First-principles data

According to PET-OMat-S+D3(BJ) (machine-learned potential), orthorhombic As<sub>2</sub>Se<sub>3</sub> (arsenic(III) selenide) (Pnma) has a volume of 23.7 Å^3/atom. In the lab, As2Se3 (P21/c) shows a volume of 25.93 Å³/atom (diffraction).
At the optB86b-vdW level, substitutional Pd on the In site (Pd<sub>In</sub>) in rock-salt indium monophosphide (Fm-3m) (1 in every 16 substituted) (remark: doubtful: it includes the strain energy of another functional's geometry) shows a substitution energy E<sub>sub</sub> of -0.38 eV.
At the PBE0 level, tetragonal zinc cadmium tin antimonide (ZnCdSn<sub>2</sub>Sb<sub>4</sub>) (I-4) shows a calculated electronic band gap of 0.87 eV.
According to DFT (LDA), substitutional Ge on the In site (Ge<sub>In</sub>) in rhombohedral titanium indium nitride (Ti<sub>5</sub>In<sub>2</sub>N<sub>3</sub>) (R-3m) (1 in every 8 substituted) has a density of electronic states g(E) within roughly 0.4 eV on either side of the Fermi level of 0.527 states/eV per atom.
At the DFT-r2SCAN level, substitutional Co on the Rh site (Co<sub>Rh</sub>) in monoclinic intermetallic Sr<sub>2</sub>Rh<sub>2</sub>Ga<sub>3</sub> (C2/m) (1 in every 8 substituted) (remark: doubtful: the cells may differ in a second way, such as a distortion that only some of them made, so their differences needn't come from the stated change) shows a substitution energy E<sub>sub</sub> of 1.61 eV.
At the DFT-PBEsol level, substitutional Ge on the Sb site (Ge<sub>Sb</sub>) in hexagonal Sr<sub>3</sub>BSbO<sub>3</sub> (P6<sub>3</sub>/mmc) (1 in every 6 substituted) shows a substitution energy E<sub>sub</sub> of 2.27 eV.
At the r2SCAN+rVV10 level, a sheet of 16H polytype of CdI2 (P63mc) (3 layers) shows an electron affinity (EA) of 3.86 eV.
According to DFT-PBEsol, PdAu2Sn2Sb2 (C2/m) has a Debye characteristic temperature from elastic data of 198.3 K.
At the HISS level, a film, in (001) orientation, of ordered Ta<sub>0.8</sub>Nb<sub>0.2</sub>C (roughly 9 Å in thickness, outermost Ta sites occupied by Ti) shows a calculated electronic band gap of 0.00 eV.
According to DFT-HSE06, substitutional Ir on the Mg site (Ir<sub>Mg</sub>) in rock-salt magnesium selenide (Fm-3m) (1 in every 16 substituted) (remark: doubtful: it includes the strain energy of another functional's geometry) has a substitution energy E<sub>sub</sub> of 4.20 eV.
At the DFT-PBEsol level, the (101) surface of Pt5PdZn4 (P4/mmm) (11.1 Å film) shows a surface energy per unit area of 1.99 J/m².
According to DFT-r2SCAN, substitutional Ir on the Si site (Ir<sub>Si</sub>) in trigonal TaSi<sub>2</sub> (tantalum disilicide) (P3<sub>1</sub>12) (1 in every 18 substituted) has a substitution energy E<sub>sub</sub> of 1.08 eV.
At the PBEsol+DMFT level, the (001) surface plane of tetragonal intermetallic NiPt (I4<sub>1</sub>/amd) (film 5.7 angstroms in thickness) shows a largest screened d-shell local moment in the paramagnetic phase of 0.467 μB, a largest unscreened (instantaneous) d-shell local moment of 1.074 μB and an effective mass enhancement of 1.864.
According to DFT-HSE06, orthorhombic Ga<sub>8</sub>P<sub>3</sub>As<sub>3</sub>Sb<sub>2</sub> (Amm2) has a calculated width of the largest electronic gap close to E<sub>F</sub> of 1.064 eV and a calculated ε(lowest unoccupied) − ε(highest occupied) of 1.064 eV.
According to DFT-r2SCAN, tetragonal hafnium iridium arsenide (Hf<sub>4</sub>IrAs) (P4/mcc) has a volume of 19.5 Å^3/atom.
According to DFT-r2SCAN, a neutral vacancy on the Au sublattice (V<sub>Au</sub>) in hexagonal intermetallic BaAu<sub>3</sub>Bi<sub>3</sub> (P6<sub>3</sub>/m) (28-atom supercell) has a density of electronic states g(E) within roughly 0.4 eV on either side of the Fermi level of 0.386 states/eV per atom.
At the MACE-MPA-0 (machine-learned potential) level, rhombohedral intermetallic Ni<sub>3</sub>AuSn<sub>6</sub> (R-3m) (remark: without LO-TO splitting) shows a top zone-centre optical mode of 184 cm⁻¹.
At the PBEsol+U level, trigonal tin nickel fluoride (Sn<sub>2</sub>NiF<sub>6</sub>) (P-3) shows a net magnetization of 0.22 μB per atom.
According to DFT-r2SCAN, hexagonal intermetallic Y<sub>6</sub>GaSn<sub>2</sub> (P-62m) has a lattice parameter a of 8.264 angstrom and a lattice constant c of 4.321 angstrom.
At the DFT-r2SCAN level, tetragonal intermetallic IrRhGa<sub>8</sub>Al<sub>2</sub> (I422) shows a density of electronic states g(E) within roughly 0.4 eV on either side of the Fermi level of 0.341 states/eV per atom, a Voigt–Reuss–Hill shear modulus of 32.91 GPa, a polycrystalline Young's modulus (Hill) of 89.53 GPa, an E<sub>mix</sub> (ref. IrGa<sub>4</sub>Al and RhGa<sub>4</sub>Al, both I4/mcm) of -0.852 meV per atom, a ν (Hill average) of 0.360 and a speed of sound (longitudinal, polycrystalline) of 4.450 km s⁻¹.
At the DFT-HSE06 level, TiCoGe (Cmc21) shows a calculated electronic band gap of 0.00 eV.
At the DFT-PBEsol level, the (010) surface plane of monoclinic strontium tungsten oxide (SrW<sub>2</sub>O<sub>6</sub>) (C2/m) (film 13.2 angstroms in thickness) shows a surface energy per unit area of 1.00 J/m².
According to DFT-HSE06, rhombohedral intermetallic Ba<sub>3</sub>Au<sub>2</sub>In<sub>7</sub> (R-3m) has a density of electronic states g(E) within roughly 0.4 eV on either side of the Fermi level of 0.424 states/eV per atom.
According to r2SCAN+SOC, the (10-10) surface plane of trigonal intermetallic Rh<sub>2</sub>In<sub>2</sub>Sn (P-3m1) (film 11.5 angstroms in thickness) (remark: doubtful: it includes the strain energy of another functional's geometry) has a surface energy per unit area of 1.39 J/m².
At the PBEsol+DMFT level, cubic intermetallic Mn<sub>7</sub>Fe (Fm-3m) shows a largest screened d-shell local moment in the paramagnetic phase of 0.582 μB and a largest unscreened (instantaneous) d-shell local moment of 2.104 μB.
According to PBEsol+SOC, substitutional Hg on the Cu site (Hg<sub>Cu</sub>) in cubic CuBC<sub>4</sub>N<sub>4</sub> (copper(I) tetracyanoborate) (P-43m) (1 in every 4 substituted) has a net spin magnetisation per cell of 1 μB, a largest atomic spin magnetic moment of 0.451 μB and a largest absolute orbital contribution to an atom's magnetic moment of 0.000 μB.
At the GW (G0W0 from r2SCAN) level, substitutional Rh on the Ga site (Rh<sub>Ga</sub>) (6-fold site) in monoclinic gallia (1 in every 12 substituted) shows a calculated width of the largest electronic gap close to E<sub>F</sub> of 3.132 eV and a calculated ε(lowest unoccupied) − ε(highest occupied) of 3.132 eV. Experimentally, undoped Ga2O3 (β, C2/m) has a band gap of 4.7 eV (approximate).
According to DFT-HSE06, the (11-20) surface plane of hexagonal BaCdOPo (P6<sub>3</sub>mc) (film 4.5 angstroms in thickness) has a ⟨d<sub>NN</sub>⟩ of 2.336 angstrom, a film thickness (nucleus to nucleus) of 3.318 angstrom and a min. internuclear distance of 2.072 angstrom.
At the r2SCAN+rVV10 level, tetragonal intermetallic Hf<sub>4</sub>Mn (I4/m) shows a density of electronic states g(E) within roughly 0.2 eV on either side of the Fermi level of 0.841 states/eV per atom.
At the DFT-PBEsol level, the (100) surface plane of orthorhombic ordered CdS<sub>0.2</sub>Te<sub>0.8</sub> (Imm2) (film 6.7 angstroms in thickness) shows an electron affinity (EA) of 3.82 eV.
At the DFT-r2SCAN level, the (110) surface plane of tetragonal intermetallic Nb<sub>5</sub>In (P4/mmm) (film 9.6 angstroms in thickness) shows a surface energy per unit area of 2.03 J/m².
According to TM, the (001) surface plane of orthorhombic intermetallic CoGa<sub>2</sub>Al<sub>6</sub> (Immm) (film 18.7 angstroms in thickness) has a workfunction of 4.42 eV.